Computed values

Formula, Space group, System, Method, Remark, Result, experimental value
Sb2Se2Te, R-3m, -2% uniaxial strain along [11-20], PET-OMat-S+D3(BJ) (machine-learned potential), -, lowest optical phonon at the zone centre (negative if imaginary) 58.93 cm⁻¹, -
rubidium gallium bromide RbGaBr₆, "P1, no. 1", -, r2SCAN, doubtful, hole mass (harmonic mean over directions) 3.290 m_e, -
MgAs4, P21/c, -, PET-MAD-S 1.6+D3(BJ) (machine-learned potential), -, energy of formation -0.30 eV per atom, MgAs4 (P41212): formation enthalpy = -126 kJ/mol (298 K)
ZnSnSSe, "R3̄m, no. 166", -, r2SCAN, without LO-TO splitting, top optical phonon 253 cm⁻¹, -
ordered Ga₀.₄Al₀.₆N, "Imm2, no. 44", 20 GPa, PET-OMat-S (machine-learned potential), -, mean lattice thermal conductivity at 300 K 136.1 W/(m K); mean lattice thermal conductivity at 300 K with a single isotope of each element 146.8 W/(m K), -
cesium cadmium phosphide CsCdP, "P6₃/mmc, no. 194", -, PBEsol+D3(BJ), -, elastic constant C13 12.54 GPa; elastic constant C33 47.22 GPa; elastic constant C44 16.82 GPa; Poisson's ratio (Hill average) 0.241; longitudinal speed of sound in a polycrystal 3.614 km/s; transverse speed of sound in a polycrystal 2.112 km/s, -
Ti-Ru-Cu-Sn compound TiRuCuSn, "I4̄m2, no. 119", -, PET-OMAD-S (machine-learned potential), -, bulk modulus 168 GPa, -
BiPO₄ (bismuth(III) phosphate), "Cmcm, no. 63", -, r²SCAN+D4, -, calculated band gap 4.39 eV, BiPO4 (phase not stated): band gap = 3.7 eV
ordered Mg₀.₇₅Zn₀.₂₅O, "Pmmm, no. 47", uniaxial strain ε = -1% along [010], PET-OMAD-S+D3(BJ) (machine-learned potential), -, volume 9.2 Å³ per atom, -
BePbSn2Te4, P2/m, -, mBEEF, -, density of states within about 0.2 eV of the Fermi level 0.098 states/eV per atom, -
potassium zinc bismuth antimonide K₄ZnBiSb, "R3m, no. 160", -, r²SCAN+D3(BJ), doubtful, mean electronic relative permittivity 5.008; long-wavelength refractive index (mean over directions) 2.238, -
LaPtGe₂Si, "I4mm, no. 107", -, r2SCAN, -, density 8.603 g/cm³; mean distance to the nearest neighbour 2.600 Å; lattice constant a 4.486 Å; lattice constant c 9.732 Å; mean distance from the Pt site to its 5 nearest neighbours 2.488 Å, -
TiMo3S6Te2, P3m1, -1.5% biaxial strain in the (0001) plane, rVV10, -, volume 20.2 Å³ per atom, -
Au-Ag compound AuAg, "P4/nmm, no. 129", -, r2SCAN, -, "density of states within about 0.2 eV of the Fermi level 0.281 states/eV per atom; mean Fermi velocity 11.88 10⁵ m/s; Drude plasma energy (mean over directions) 8.804 eV; Drude plasma energy (in the basal plane) 9.074 eV; Drude plasma energy (along c) 8.239 eV; resistivity times mean free path, ρλ (mean over directions) 8.908 10⁻¹⁶ Ω m²", "Au0.5Ag0.5 (alloy, Fm-3m): plasma energy = 9.02 eV (film, Drude term of a Drude plus two-critical-point model)"
barium copper oxide Ba₂CuO₃, "Immm, no. 71", uniaxial strain ε = +1% along [001], MN15-L, -, density of states within about 0.2 eV of the Fermi level 0.111 states/eV per atom, -
Zn2STe, P3m1, -2.4% biaxial strain in the (11-20) plane, Stillinger-Weber (force field), -, lowest optical phonon at the zone centre (negative if imaginary) 36.09 cm⁻¹, -